DFT results

## Mn2NiGaN [P4/mmm], +1.8% shear strain between [001] and [100]
vdW-DF-cx results
net magnetic moment: 0.63 μB/atom

## SrTiO3 [Amm2], at 1.5 GPa
PBEsol results
remark: without LO-TO splitting
highest zone-center phonon frequency: 545 cm-1
measured: SrTiO3 (cubic perovskite, Pm-3m) at ambient pressure: highest zone-centre phonon = 546.1 cm⁻¹ (single crystal, 300 K, FTIR reflectivity)

## RhCo [P-6m2]
rSCAN results
density of states within about 0.2 eV of the Fermi level: 0.792 states/eV per atom
mean Fermi velocity: 4.572 10⁵ m/s
spin polarisation near the Fermi level: -48.95 %
largest spin moment on one atom: 2.083 μB

## 4H-Ge, +1.5% biaxial strain in the (10-10) plane
PBEsol results
lattice constant c: 13.36 Å
density: 5.132 g/cm³
mean distance to the nearest neighbour: 2.467 Å
shortest distance from Ge to its first shell of neighbours: 2.467 Å
longest distance from Ge to its first shell of neighbours: 2.507 Å
strain normal to the (10-10) plane: -0.793 %
measured: unstrained Ge (4-layer polytype, P63/mmc): a = 3.99, c = 13.107 Å (powder X-ray diffraction refinement); unstrained Ge (α, Fd-3m): density = 5.32 g/cm³

## GeSc2Te4, sheet
LDA results
remark: doubtful
work function: 5.29 eV

## ordered Sn0.75Si0.25O2 [Pmmm]
BLYP results
remark: doubtful: it includes the strain energy of another functional's geometry
formation energy: -1.50 eV/atom

## FeSi [P6/mmm]
r2SCAN results
remark: doubtful
formation energy: -0.14 eV/atom
measured: FeSi (FeSi type, P213): formation enthalpy = -0.416 eV/atom

## PtTe [Fm-3m]
PBEsol results
remark: doubtful: it includes the strain energy of another functional's geometry
energy relative to the R-3m structure: 168.8 meV/atom

## Fe2PI [R-3m]
PBEsol results
net magnetic moment: 0.48 μB/atom

## ZrMoTe4 [P-6m2]
rev-vdW-DF2 results
density of states within about 0.2 eV of the Fermi level: 0.322 states/eV per atom

## CSi9 [I-4]
r2SCAN results
formation energy: 0.05 eV/atom

## MoWCrN3 [P3m1]
MACE-MPA-0 (machine-learned potential) results
bulk modulus: 381 GPa